KMnUS3 (Cmcm, no. 63)
functional: r2SCAN meta-GGA
V/N: 25.4 Å³/atom

SnC5ONH4SCl (P-1)
functional: r2SCAN+rVV10
V/N: 13.5 Å³/atom
experiment: volume 13.88 Å³/atom (150 K, diffraction)

YbIrGe3 (I4mm, no. 107)
functional: r2SCAN meta-GGA
V/N: 19.1 Å³/atom

BaSn3I8 (R-3m, no. 166)
functional: r2SCAN+rVV10
V/N: 43.6 Å³/atom

lanthanum fluoride sulfide (P-6m2, no. 187)
functional: r2SCAN meta-GGA
V/N: 19.9 Å³/atom
experiment: LaSF (P4/nmm): volume 19.09 Å³/atom (diffraction)

Y2Pt3Ga5 (Cmc21, no. 36)
functional: r2SCAN meta-GGA
V/N: 17.9 Å³/atom

Sr2CaMg (Imm2, no. 44)
functional: r2SCAN meta-GGA
V/N: 43.7 Å³/atom

RbAs4O6At (P6/mmm)
functional: r2SCAN+rVV10
V/N: 18.9 Å³/atom

In2(BF4)F (Cm, no. 8)
functional: r2SCAN+rVV10
V/N: 16.2 Å³/atom

Ni2PdAsTe (P21/m, no. 11)
functional: r2SCAN meta-GGA
V/N: 16.8 Å³/atom

Y4Pd2Ga5 (P2/m)
functional: r2SCAN meta-GGA
V/N: 21.2 Å³/atom

YTi2Co9 (R-3m, no. 166)
functional: r2SCAN meta-GGA
V/N: 13.0 Å³/atom